Simulation summary

tetragonal Be2LiBO4 in I-42m by HSE06 -> theoretical band gap 8.62 eV
spinel Fe2MnO4 in Fd-3m by HSE06 -> theoretical band gap 1.64 eV; vs lab value: Fe2MnO4 (Fd-3m): band gap = 1.5 eV (nanostructure, 6 nm, diffuse reflectance)
tetragonal VLi2NaO4 in I-42m by r2SCAN+D3 -> density 2.88 g/cm³, energy above competing phases 4 meV/atom
monoclinic OsSbAs in P2/m by r2SCAN -> bulk modulus 154 GPa